Simulation summary

hybrid DFT (HSE06) gives ZrHf2S4Te2 in No. 156 a calculated band gap of 0.0 eV. r²SCAN+D3(BJ) gives TiNbS3Te in No. 156 an elastic constant C33 of 53.20 GPa, an elastic constant C44 of 10.26 GPa and a Poisson's ratio (Hill average) of 0.297. SevenNet-l3i5 (machine-learned potential) predicts that intermetallic Ti2Ru3Al in No. 123 (+1.2% biaxial strain in the (001) plane) has a lowest optical phonon at the zone centre (negative if imaginary) of 99.46 cm⁻¹. DFT (PBEsol) predicts that SnPbCl4 (tin lead chloride) in No. 2 has a static permittivity of 25. r²SCAN+D3(BJ) predicts that PtZr3S4Se2Te2 in No. 1 (remark: doubtful) has a static permittivity of 41. WC predicts that Zr2N2Se in No. 164 has a calculated smallest direct gap of 1.462 eV. DFT (r2SCAN) gives MoB2 (molybdenum boride) in No. 194 (on the lattice of CrB2) a density of states within about 0.4 eV of the Fermi level of 0.195 states/eV per atom. DFT (LDA) predicts that Sr2Sb2O2S3 in No. 12 (+1.2% biaxial strain in the (001) plane) has a calculated smallest direct gap of 1.055 eV. As measured, unstrained Sr2Sb2O2S3 (P21/c) has a band gap of 2.44 eV (powder, diffuse reflectance).